Simulation summary

Sn2GeSi [Cm] (-0.8% [100] uniaxial strain) was studied in DFT-LDA, where its density of electronic states g(E) within roughly 0.4 eV on either side of the Fermi level equals 0.067 states/eV per atom. TaNb3N4 [P-6m2] was studied in r2SCAN meta-GGA, where its D_calc equals 9.864 g/cm^3 and its average nearest-neighbour interatomic distance equals 2.220 angstrom. In2CuSn [Fm-3m] was studied in MS2 (remark: doubtful), where its density of electronic states g(E) within roughly 0.2 eV on either side of the Fermi level equals 0.539 states/eV per atom and its avg. Fermi velocity vF equals 8.268 10⁵ m/s. Sc2InAl2N5 [C2/m] was studied in GGA-PBE (remark: doubtful: it includes the strain energy of another functional's geometry), where its E_form equals -1.26 eV atom⁻¹. Within GGA-PBE, Sb2MnFeO6 [R3] (remark: doubtful: it includes the strain energy of another functional's geometry) is found to have an E_form of -1.21 eV atom⁻¹. Within PET-OMat-S (machine-learned potential), NbCoSi [P-62m] is found to have a GH of 91.36 GPa, a Hill Young's modulus EH of 237.7 GPa, a C11 of 305.2 GPa, a C12 of 126.0 GPa, a C13 of 167.6 GPa and a C33 of 258.5 GPa. Within GGA-PBE, NbWAlC [P-6m2] (under 8 GPa) is found to have a density of electronic states g(E) within roughly 0.2 eV on either side of the Fermi level of 0.358 states/eV per atom. Within GGA-PBEsol, rhombohedral Al4C3 [R-3m] (+1.5% biaxial strain parallel to (0001)) (remark: without LO-TO splitting) is found to have a maximum zone-center phonon frequency (no LO-TO splitting) of 860 1/cm. In the lab, Al4C3 (R-3m) shows a highest zone-centre phonon of 864 cm⁻¹ (the highest of six Raman-active modes, at room temperature, by Raman spectroscopy, on a powder). Within DFT-LDA, 1T-TiS2 [P-3m1] (-1% biaxial strain parallel to (0001)) (remark: without LO-TO splitting) is found to have a maximum zone-center phonon frequency (no LO-TO splitting) of 397 1/cm. CdZn3O4 [Pm] (-1.5% biaxial strain parallel to (001)) was studied in BLYP, where its strain energy equals 3.032 meV per atom and its mean in-plane stress σ∥ (positive = tensile) equals -2.337 GPa. Within HSE06 hybrid DFT, Ca2Mn2O5 [Pbam] (remark: not the ground state) is found to have a largest single-site spin moment (m_max) of 3.202 μB. Within revTPSS, NbW2Mo3C6 [P3m1] (+3% [11-20] uniaxial strain) is found to have a calculated band gap of 0.00 eV. Pb2TiSnO6 [Pmm2] was studied in r2SCAN0, where its calculated smallest direct gap equals 4.189 eV. Within PET-OMAD-S (machine-learned potential), Sr2AlNbO6 [P4/mmm] (+1.5% uniaxial strain along [100]) is found to have a strain energy of 2.418 meV per atom and a σ (uniaxial, tension positive) of 4.243 GPa. MnNi4In [P63mc] was studied in GGA-PBE, where its magnetic moment equals 0.88 μB/atom. TaSnC2 [P63mc] (under 5 GPa) was studied in optB88-vdW, where its atomic volume equals 15.2 A^3/atom. Within GGA-PBE, NbV2In [Ama2] is found to have a maximum distance from Nb to its first-shell neighbors of 3.098 angstrom. Se [P3221] (at 4.5 GPa) was studied in GGA-PBEsol, where its bulk modulus equals 63 GPa. As measured, Se (hexagonal, P3121) at ambient pressure has a bulk modulus of 9.27 GPa (piston displacement). TaWMo2Se8 [Pmm2] was studied in GFN1-xTB (tight binding) (remark: without LO-TO splitting), where its maximum zone-center phonon frequency (no LO-TO splitting) equals 297 1/cm. Within PET-OMat-S (machine-learned potential), NiH [Fm-3m] is found to have a GH of 59.05 GPa, a Hill Young's modulus EH of 161.8 GPa, a C11 of 273.8 GPa, a C12 of 175.5 GPa, a C44 of 66.73 GPa and a Poisson's ratio νH in the Hill approximation of 0.370. Within GGA-PBE, Ta2Nb3N5 [P-6m2] (-1.5% biaxial strain parallel to (0001)) is found to have a lowest optical-branch frequency at the BZ center (negative for an imaginary mode) of 92.28 1/cm. Within DFT-LDA, ZrCl4 [P2/c] is found to have an atomic volume of 24.4 A^3/atom. Experiment gives it a volume of 27.82 Å³/atom (diffraction). zinc-blende CdTe [F-43m] was studied in MS2 (remark: without LO-TO splitting), where its maximum zone-center phonon frequency (no LO-TO splitting) equals 138 1/cm. Experimentally, it has a highest zone-centre phonon of 141 cm⁻¹ (Raman scattering). ScSbCo2O6 [R3] was studied in PBE+U, where its atomic volume equals 11.4 A^3/atom. rock-salt LiBr [Fm-3m] was studied in GGA-PBEsol, where its atomic volume equals 19.8 A^3/atom. Measurements on it find a volume of 20.81 Å³/atom (diffraction). SnNbS2Se2 [P3m1] was studied in PBE+D3(BJ), where its lattice parameter a equals 3.507 angstrom, its lattice constant c equals 11.97 angstrom, its D_calc equals 5.647 g/cm^3, its average nearest-neighbour interatomic distance equals 2.585 angstrom, its minimum distance from Nb to its nearest neighbors equals 2.489 angstrom and its maximum distance from Nb to its first-shell neighbors equals 2.633 angstrom. Within PET-MAD-S 1.6 (machine-learned potential), In2TeS [Ima2] is found to have an atomic volume of 30.0 A^3/atom. An isolated sheet of NiFI was studied in PBE+U (remark: doubtful), where its VBM depth below vacuum equals 4.99 eV. Within PET-OMat-S (machine-learned potential), VSiC2 [P3m1] is found to have an E_form of 0.02 eV atom⁻¹. InLi7O4 [Pmmm] was studied in MACE-MPA-0 (machine-learned potential), where its E_form equals -1.52 eV atom⁻¹. Within HSE06@PBE, SiGe3O8 [Immm] (+1.5% biaxial strain parallel to (001)) is found to have a calculated band gap of 3.75 eV. YScN2 [P4/mmm] (+0.8% [110] uniaxial strain) was studied in PBE0, where its calculated band gap equals 1.70 eV.